* CrN$_{5}$NbW$_{3}$ [P3m1], -1.5% equibiaxial strain in (0001): PET-OMat-S (machine-learned potential) strain energy 8.475 meV/atom, average in-plane stress (tensile positive) -9.137 GPa
* CoCuNi$_{6}$ [P4/mmm], under uniaxial strain of -0.8% in the [001] direction: MACE-MPA-0 (machine-learned potential) mean atomic volume 11.0 Å³/atom
* Ca$_{3}$HfO$_{9}$Zr$_{2}$ [P$\bar{3}$m1]: PW91 (remark: doubtful: it includes the strain energy of another functional's geometry) ΔE$_{f}$ -3.39 eV per atom
* MnO$_{2}$S$_{2}$V [Pm], at 8 GPa: r2SCAN computed energy band gap 0.00 eV
* Al$_{6}$CoNiRu [P$\bar{3}$m1]: r2SCAN average DOS within approximately ±0.4 eV of the Fermi level 0.493 states/eV per atom
* MgS [F-43m]: r2SCAN+D4 mean atomic volume 22.4 Å³/atom; vs lab value: MgS (Fm-3m): volume 17.61 Å³/atom (diffraction)
* PbGe3 [R3m]: PBE ΔE$_{f}$ 0.18 eV per atom
* Co$_{4}$NbTi [F$\bar{4}$3m]: PBE net magnetization 0.19 Bohr magnetons per atom
* N$_{3}$Ta$_{2}$W [P$\bar{6}$m2]: PBEsol theoretical density 15.55 g/cm3, mean NN distance 2.200 Å, a 2.905 Å, lattice parameter c 8.587 Å, mean distance between the tantalum site and the 6 closest atoms 2.214 Å
* Co$_{3}$Mn$_{4}$O$_{12}$Pb [R$\bar{3}$]: PBE+U net magnetization 1.05 Bohr magnetons per atom
* MoNbTe$_{4}$ [P$\bar{6}$m2], +1.2% equibiaxial strain in (0001): rev-vdW-DF2 a 3.647 Å, lattice parameter c 13.70 Å, theoretical density 7.357 g/cm3, mean NN distance 2.775 Å, minimum distance from Nb to its nearest neighbors 2.799 Å, longest Nb bond length in the first coordination shell 2.799 Å
* ordered CdSe$_{0.5}$Te$_{0.5}$ [R3m]: HSE06 computed energy band gap 0.94 eV
* K2NiF4-type O$_{4}$SnSr$_{2}$ [I4/mmm], +1.5% biaxial (001) strain at constant perpendicular cell length: PBE mean NN distance 2.177 Å, minimum distance from O to its nearest neighbors 2.080 Å, longest O bond length in the first coordination shell 2.091 Å
* wurtzite HgTe, keeping the CdTe lattice: MACE-MPA-0 (machine-learned potential) (remark: without LO-TO splitting) highest-frequency Γ mode without LO–TO splitting 122 1/cm; vs lab value: HgTe (zinc blende, F-43m): highest zone-centre phonon 116 cm⁻¹ (film, 1.5 K, resonant Raman scattering)
* beta-Li$_{3}$O$_{4}$P, under uniaxial strain of +1.6% in the [001] direction: PBEsol harmonic average of the effective mass of holes over crystal directions 3.321 mₑ
* N$_{3}$NbTi$_{2}$ [P$\bar{3}$m1]: PBEsol (remark: doubtful: it includes the strain energy of another functional's geometry) ΔE$_{f}$ -1.71 eV per atom